## tetragonal Ag2InGaSe4 [I-4, #82]
r2SCAN meta-GGA results
calculated energy band gap: 0.6 eV
experimental value: AgGa0.5In0.5Se2 (alloy, I-42d): band gap 1.4 eV (optical transmission edge)

## NbWGe2Si2, (100) film, about 12 Å thick (on the ordered crystal's own axes), with Hf for the outermost Ge
DFT-LDA results
calculated energy band gap: 0.0 eV

## triclinic PdBiSb(001) slab [P-1, #2], 19.0 Å thick
AM05 results
calculated energy band gap: 0.0 eV

## α-quartz SiO2 [P3221]
DFT-LDA results
calculated energy band gap: 7.1 eV
experimental value: band gap 9.0 eV (quartz, approximate)

## SnSeS, 2D sheet
PBE+D3(BJ) results
calculated energy band gap: 1.2 eV

## rhombohedral SnZnSe2 [R3m, #160], 2D sheet, thickness of 2 layers
r2SCAN+D3(BJ) results
calculated energy band gap: 0.6 eV

## rhombohedral Pb2CGe(11-20) slab [R3m, #160], 6.2 Å thick
GGA-PBEsol results
remark: doubtful: the cells may differ in a second way, such as a distortion that only some of them made, so their differences needn't come from the stated change
calculated energy band gap: 0.0 eV

## trigonal GaAlAsSb [P3m1, #156]
DFT-LDA results
calculated energy band gap: 0.2 eV

## cubic Rb2ScInF6 [Fm-3m, #225]
GW (G0W0@PBEsol) results
calculated energy band gap: 6.3 eV

## TiSiC2 [P63mc]
AM05 results
calculated energy band gap: 1.1 eV

## rhombohedral IrCo(11-20) slab [R-3m, #166], 9.2 Å thick
DFT-LDA results
calculated energy band gap: 0.0 eV

## orthorhombic Cu3TaSe2S2 [Cmm2, #35]
PBE0 results
calculated energy band gap: 3.4 eV

## AuCu3OS [R3m], (11-20) surface, 9.8 Å film
HSE06 hybrid DFT results
calculated energy band gap: 1.9 eV

## trigonal Hf2TiCN2(11-20) slab [P3m1, #156], 6.3 Å thick
r2SCAN meta-GGA results
calculated energy band gap: 0.0 eV

## MgO (magnesia), (110) surface plane, 11.9 Å thick
HSE06@PBE results
calculated energy band gap: 3.7 eV
experimental value: bulk MgO (Fm-3m): band gap 7.83 eV

## monoclinic Al5In3N8 [Cm, #8]
HSE03 results
calculated energy band gap: 2.6 eV

## PdSn [Pnma], (001) surface, 12.6 Å film
r2SCAN meta-GGA results
calculated energy band gap: 0.0 eV
experimental value: bulk PdSn (B31, Pnma): band gap 0 eV (a metal, no gap)

## orthorhombic Cu3TaS2Te2 [Cmm2, #35]
PBE0 results
calculated energy band gap: 2.7 eV

## monoclinic Mg6S2Se3Te [Pm, #6]
LAK results
calculated energy band gap: 2.8 eV

## rhombohedral BiInAsSb(11-20) slab [R3m, #160], 6.2 Å thick
r2SCAN meta-GGA results
calculated energy band gap: 0.0 eV

## orthorhombic TiNb2N3(010) slab [Cmcm, #63], 15.3 Å thick
r2SCAN+SOC results
calculated energy band gap: 0.0 eV

## MoSn2 [P6222], (0001) surface, 12.3 Å film
HSE06 hybrid DFT results
calculated energy band gap: 0.0 eV

## Zr2Ti2TeSe7, sheet
DFT-LDA results
calculated energy band gap: 0.0 eV

## chalcopyrite AIS(110) slab [I-42d, #122], 8.2 Å thick
HSE06@PBE results
calculated energy band gap: 2.2 eV
experimental value: bulk AgInS2 (I-42d): band gap 1.86 eV (300 K, polarized electroreflectance)

## monoclinic Li2CrO3(010) slab [Cc, #9], 8.4 Å thick
GGA-PBE results
calculated energy band gap: 0.1 eV

## SrLa [P-6m2], (11-20) surface, 3.9 Å film
GGA-PBEsol results
calculated energy band gap: 0.0 eV

## tetragonal Rb2SnBrCl5 [I4mm, #107]
PW91 results
calculated energy band gap: 2.0 eV

## monoclinic Mg2Cd3HgTe6 [C2, #5]
HSE06@PBE results
calculated energy band gap: 1.6 eV

## 1T-hafnium disulphide [P-3m1, #164], 2D sheet, thickness of 3 layers
DFT-LDA results
calculated energy band gap: 0.8 eV
experimental value: bulk HfS2 (P-3m1): band gap 1.96 eV

## monoclinic Li3Al2GaO6(010) slab [C2/m, #12], 4.3 Å thick
HSE06@PBE results
calculated energy band gap: 4.1 eV

## 1T-SnSe2 [P-3m1], sheet, 2 layers
HSEsol results
calculated energy band gap: 1.2 eV
experimental value: bulk SnSe2 (P-3m1): band gap 1.05 eV (approximate value)

## tetragonal Sn2ZrTiO6 [P4mm, #99]
HSE06 hybrid DFT results
calculated energy band gap: 2.5 eV